{"compound": "Na7O2Cl3", "space_group": "I4/mmm", "method": "r2SCAN", "density [g/cm³]": 2.09, "E_compound − E_competing phases [meV/atom]": 183, "E_coh [eV/atom]": 2.97}
{"compound": "TiNF (titanium nitride fluoride)", "space_group": "R-3m", "method": "r2SCAN+D4", "density [g/cm³]": 4.29, "E_compound − E_competing phases [meV/atom]": 144}
{"compound": "Ni23B6", "space_group": "Fm-3m", "method": "r2SCAN", "net magnetization [μB/atom]": 0.0}
{"compound": "Ga3InAs4 with +1.35% applied strain", "method": "PBEsol", "mixing energy relative to the binary end members [meV/atom]": 17.3}
{"compound": "VRh", "space_group": "Cmmm", "method": "r2SCAN+rVV10", "site magnetic moment (max.) [μ_B]": 0.45, "saturation magnetisation μ_0M_s [T]": 0.00, "absolute spin polarisation at the Fermi level [%]": 0.0, "energy gain of the FM state over the most stable alternative spin configuration [meV per magnetic atom]": -3}
{"compound": "0.5 µm, 1×10¹⁵ cm⁻³ doped AlGa2InAs3P layer", "method": "PBEsol", "mixing energy relative to the binary end members [meV/atom]": 36.8}
{"compound": "Pb2(BF4)F3", "space_group": "Cm", "method": "HSE06+D3", "cell volume per atom [A^3/atom]": 15}
{"compound": "TbNiBN(0 0 1) surface", "space_group": "P4/nmm", "method": "PET-MAD (on structures that it relaxed, not DFT)", "MLIP activation barrier Ea for N2 dissociation from the gas phase at MLIP-optimized geometries [eV]": 4.43, "MLIP activation barrier Ea for dissociation of adsorbed N2 at MLIP-optimized geometries [eV]": 4.65}
{"compound": "GaN, doped with 10^15.7 cm⁻³ Mg and 10^18.5 cm⁻³ O, grown at 900 °C with anion share 1 and 10^0 bar of hydrogen, annealed at 850 °C", "method": "VASP (PBEsol with hybrid band edges)", "remark": "hydrogen from H2 or its compound with the anion, whichever gives it the lower chemical potential", "EA − EV [eV]": 0.529}
{"compound": "Ge:Ga (N_Ga = 10^19.95 cm⁻³, T_growth = 600 °C)", "method": "HSE (25% exact exchange in Si, 33% in Ge) defect energies with mass action", "common logarithm of the number of holes per cubic centimeter": 19.95, "μ − μ_sat [eV]": -0.286}
{"compound": "Th2Ni3", "space_group": "Cmcm", "method": "PBE", "net magnetization [μB/atom]": 0.0}
{"compound": "EuPb2As2", "space_group": "P-3m1", "method": "PBE", "site magnetic moment (max.) [μ_B]": 6.74, "saturation magnetisation μ_0M_s [T]": 0.52, "absolute spin polarisation at the Fermi level [%]": 46, "energy gain of the FM state over the most stable alternative spin configuration [meV per magnetic atom]": 1}
{"compound": "Ni2FeSe4", "space_group": "C2/m", "method": "r2SCAN", "ΔEf [eV/atom]": -0.3}
{"compound": "Co5Ir3P4", "space_group": "P-42m", "method": "PBE", "density [g/cm³]": 10.79, "E_compound − E_competing phases [meV/atom]": 39, "E_coh [eV/atom]": 5.56, "DOS at the Fermi level [per eV per atom]": 0.44}
{"compound": "Pb2(BO3)Br", "space_group": "P321", "measured": "band gap 3.33 eV (UV absorption edge)", "method": "HSE06", "theoretical electronic band gap [eV]": 4.3}
{"compound": "lithium-doped CuBr with a dopant concentration of 10^16 cm⁻³, grown at 350 °C and anion share 0.7", "method": "VASP (PBEsol with hybrid band edges)", "common logarithm of the number of holes per cubic centimeter": 16.05, "EA − EV [eV]": 0.238, "common logarithm of the compensating charge per cubic centimetre": 20.02, "μ − μ_sat [eV]": -0.751}
{"compound": "Si-substituted ATO-type GaPO4 in the H form", "method": "Our DFT code (PBE-D4)", "NH3 binding energy (BE) [kJ mol⁻¹]": 140, "H2O binding energy (BE) [kJ mol⁻¹]": 82.1, "PH3 binding energy (BE) [kJ mol⁻¹]": 65.6, "diameter of the largest free sphere (Df) [Å]": 4.0}
{"compound": "La2AgIn", "space_group": "Fm-3m", "method": "PBE", "density [g/cm³]": 6.93, "E_compound − E_competing phases [meV/atom]": 9, "E_coh [eV/atom]": 3.71, "DOS at the Fermi level [per eV per atom]": 1.15}
{"compound": "Ag3Te2(0 0 1) surface", "space_group": "P4/nmm", "method": "r2SCAN", "electron work function [eV]": 5.4}
{"compound": "Sr-hardystonite (strontium zinc silicate)", "method": "r2SCAN", "net magnetization [μB/atom]": 0.0}
{"compound": "sodium-doped SnS with a dopant concentration of 10^17.5 cm⁻³, grown at 300 °C and anion share 1", "method": "Our DFT code (r2SCAN)", "remark": "an upper limit", "common logarithm of the compensating charge per cubic centimetre": 12}
{"compound": "950 °C-grown CuGaSe2 + 27% CuGaS2 alloy (anion share 0.5, Cu share 0.9, P dopant at 10^18 atoms/cm³)", "method": "Our DFT code (r2SCAN)", "μ − μ_sat [eV]": -0.165}
{"compound": "2H delafossite copper indium oxide", "method": "r2SCAN", "net magnetization [μB/atom]": 0.0}
{"compound": "Mg2HfNb6O11", "space_group": "P-3m1", "method": "HSE06 with spin-orbit coupling", "theoretical electronic band gap [eV]": 0.1}
{"compound": "Ni2GaSb2", "space_group": "P-3m1", "method": "r2SCAN", "cell volume per atom [A^3/atom]": 20}
{"compound": "Bi2Mg3Cl12", "space_group": "P312", "method": "HSE06", "theoretical Eg^dir [eV]": 4.69}
{"compound": "CsTh2Te6(1 0 2) surface", "space_group": "Amm2", "method": "PBE", "E_surf [J m⁻²]": 0.2}
{"compound": "spinel cadmium aluminate", "method": "r2SCAN", "r2SCAN high-frequency relative permittivity": 3.44}
{"compound": "KCu3S2", "space_group": "P-3m1", "method": "r2SCAN", "ΔEf [eV/atom]": -0.6}
{"compound": "Cs3Re3S4I4", "space_group": "Fm-3m", "method": "HSE06", "theoretical Eg^dir [eV]": 3.31}
{"compound": "ScAlCS", "space_group": "P63mc", "method": "r2SCAN", "density [g/cm³]": 3.23, "E_compound − E_competing phases [meV/atom]": 117, "E_coh [eV/atom]": 5.64}
{"compound": "lithium-doped ZnTe with a dopant concentration of 10^19.1 cm⁻³, grown at 800 °C and anion share 0.9", "method": "VASP (PBEsol)", "common logarithm of the number of holes per cubic centimeter": 19.22, "EA − EV [eV]": 0.0447, "common logarithm of the compensating charge per cubic centimetre": 16.07, "μ − μ_sat [eV]": -0.487}